Simulation summary

ordered ZnS0.5Se0.5 [P3m1, trigonal], biaxially strained by +1% in the (0001) plane by GGA-PBE -> a 3.985 angstrom, unit-cell parameter c 6.444 angstrom
lanthanum pyrosilicate [P2_1/m, monoclinic], point defect Cl_O (site 4 of 5), site fraction 1/28 by optB88-vdW (remark: doubtful: it includes the strain energy of another functional's geometry) -> energy of substitution 5.52 eV
Sr2Ca2Bi2O (100) surface [Imm2, orthorhombic], thickness t = 12.0 Å by HSE (remark: doubtful: the step to a band edge, which was taken from another method's bands, may not hold here) -> computed band gap 0.00 eV
NbSnS2 [P63/mmc], Mn substituting for Sn, 1 in 8 by r²SCAN -> energy of substitution -0.05 eV
tricopper silicide, thin (100)-oriented layer, thickness ~7 Å, Ag replacing the outermost Cu atoms by GGA-PBEsol -> mean NN distance 2.482 angstrom, z_max − z_min of the atomic positions 6.454 angstrom, minimum distance d_min from a substitution site to any atom in the rest of the slab 2.467 angstrom
IrTeSe [Cm, monoclinic] by r²SCAN+rVV10 -> density of states within about 0.4 eV of the Fermi energy 0.236 states/eV per atom
ordered Ta1.5Nb0.5WC3 [P-62m, hexagonal] by r²SCAN -> mean atomic volume 11.2 Å³/atom
Si3C [P-4m2, tetragonal], neutral point defect V_Si (next to 4 Si), 32 atoms per supercell by GGA-PBE -> density of states within about 0.4 eV of the Fermi energy 0.099 states/eV per atom
KNaH2 [P4/mmm], (110) surface, 15.4 Å film by rSCAN -> ionization potential (IP) 3.93 eV
carborundum (11-20) surface [P3m1, trigonal], thickness t = 7.7 Å by PET-MAD-S 1.6 (machine-learned potential) -> surface energy per unit area 2.88 J/m2 [experimental value: SiC (phase not stated): mean surface energy = 2.8 J/m² (ceramic)]
zinc-blende FeN [F-43m], (110) surface, 9.0 Å film by WC -> work function Φ 4.99 eV
V2WC3 [P-62c] by GGA-PBEsol -> enthalpy of formation -0.15 eV per atom
ordered InTe0.5Se0.5 [R3m, rhombohedral], isolated sheet, 2-layer slab by PET-OMat-S+D3(BJ) (machine-learned potential) -> cleavage energy 0.32 J/m2
BeSnAs2 [R3m] by GGA-PBE -> Hill shear modulus 38.12 GPa, polycrystalline Young's modulus (Hill) 94.04 GPa, second-order elastic constant C11 114.8 GPa, second-order elastic constant C12 31.61 GPa, second-order elastic constant C13 28.03 GPa, second-order elastic constant C33 124.6 GPa
In3PAsSb (010) surface [Cm, monoclinic], thickness t = 8.9 Å by r²SCAN -> computed band gap 1.28 eV
PtNiGe2 (010) surface [Pmc2_1, orthorhombic], thickness t = 6.1 Å by GGA-PBE -> work function Φ 4.71 eV
delta-TiH2 [Fm-3m] by GGA-PBEsol -> mean atomic volume 7.0 Å³/atom [experimental value: volume = 7.25 Å³/atom (diffraction)]
ZnInAlS4 (11-20) surface [R3m, rhombohedral], thickness t = 4.0 Å by GGA-PBE -> computed band gap 1.67 eV
YHfCoNi (010) surface [Pmc2_1, orthorhombic], thickness t = 10.3 Å by PET-MAD-S 1.6 (machine-learned potential) -> surface energy per unit area 1.58 J/m2
boron nitride, neutral point defect V_B in a sheet, in-plane strain ε_xx = ε_yy = +1.6%, 32 atoms per cell by GGA-PBE -> ionization potential (IP) 5.95 eV
LiCoF4 [P2_1/c, monoclinic] by r²SCAN+rVV10 (remark: not the ground state; doubtful: it includes the strain energy of another functional's geometry) -> enthalpy of formation -2.55 eV per atom
Si5C [I-4m2, tetragonal] by GGA-PBEsol -> density of states within about 0.2 eV of the Fermi energy 0.065 states/eV per atom
Ba2TiNbS6 (10-10) surface [P-3m1, trigonal], thickness t = 17.5 Å by GGA-PBE (remark: doubtful: it includes the strain energy of another functional's geometry) -> surface energy per unit area 0.21 J/m2
SbI3F8 [P-1, triclinic] by PBE+D3(BJ) (remark: doubtful) -> harmonic average of the effective mass of holes over crystal directions 3.708 m_0